At the r2SCAN-L level, DySBr (Pmmn, No. 59) shows a largest on-site spin moment of 4.710 Bohr magnetons.
According to WC, CuMoFr2I6 (Fm-3m, No. 225) (remark: not the ground state) has a largest on-site spin moment of 2.317 Bohr magnetons.
According to r2SCAN meta-GGA, MoLi2NaF6 (R-3, No. 148) (uniaxial [0001] strain of +3%, laterally clamped) has a largest on-site spin moment of 2.007 Bohr magnetons, a strain-induced change in total energy of 3.759 meV atom⁻¹ and a tension-positive uniaxial stress of 3.348 GPa.
According to r2SCAN meta-GGA, Mn2Sr2OTe2F2 (I4/mmm, No. 139) (under uniaxial strain of -1% in the [110] direction) has a largest on-site spin moment of 4.134 Bohr magnetons, a strain-induced change in total energy of 0.626 meV atom⁻¹ and a tension-positive uniaxial stress of -0.991 GPa.
At the r2SCAN meta-GGA level, Cr2La2O3S2 (I4/mmm, No. 139) (remark: not the ground state; doubtful: two programs disagree under PBEsol) shows a largest on-site spin moment of 3.263 Bohr magnetons.
According to TM, NiIrBa2O6 (Fm-3m, No. 225) has a largest on-site spin moment of 1.709 Bohr magnetons.
At the HSE06+D3(BJ) level, CuSiO3 (Pmma) (remark: not the ground state) shows a largest on-site spin moment of 0.777 Bohr magnetons.
According to v2-sregTM, SnTiCu2O6 (Pmm2, No. 25) (remark: not the ground state) has a largest on-site spin moment of 0.649 Bohr magnetons.
At the r2SCAN meta-GGA level, CuV2O6 (P-1) (-1% uniaxial strain along [001]) shows a largest on-site spin moment of 0.661 Bohr magnetons, a strain-induced change in total energy of 0.253 meV atom⁻¹ and a tension-positive uniaxial stress of -0.683 GPa. In the lab, unstrained CuV2O6 (triclinic, P-1) shows an ordered moment of 0.7 μB (for Cu, 0 K, powder neutron diffraction with NMR extrapolation).
At the EV93 level, CuGdO2 (P63/mmc, No. 194) (under an applied pressure of 4.5 GPa) shows a largest on-site spin moment of 6.732 Bohr magnetons.
At the PBEsol+SOC level, MnBaSO (P21/m, No. 11) shows a largest on-site spin moment of 3.944 Bohr magnetons and a maximum on-site orbital magnetic moment (absolute value) of 0.003 Bohr magnetons.
According to HSE06 hybrid DFT, Ag2TiCrS4 (P2/m) (on the lattice of Na2TiCrS4) has a largest on-site spin moment of 3.061 Bohr magnetons.